formula  symmetry  case  method  volume [Å³/atom]  measured
anatase (titanium(IV) oxide)  -  +3% biaxial strain in the (001) plane  DFT-r2SCAN  11.6  unstrained TiO2 (I41/amd): volume = 11.35 Å³/atom (298 K, diffraction)
In2Ga3AuAs6  P3m1  -  PET-OMAD-S (machine-learned potential)  24.7  -
klockmannite cupric selenide  -  started as P63/mmc  PBE+D3(BJ)  19.7  volume = 19.31 Å³/atom (diffraction)
In4GaAlP6  Cm  -  DFT-PBE  24.6  -
Ge3 O8 Si1  R3̄  +0.8% uniaxial strain along [1-100]  rigid-ion Morse (force field)  8.7  -
Nb1 O6 Pb2 Zr1  Fm3̄m  -  DFT-r2SCAN  13.9  -
MoAlB MAB phase  Cmcm  -  DFT-r2SCAN  11.6  volume = 11.61 Å³/atom (diffraction)
Ca2 Ge2 Mg1 Pb1  P4̄m2  -  MACE-MPA-0 (machine-learned potential)  28.1  -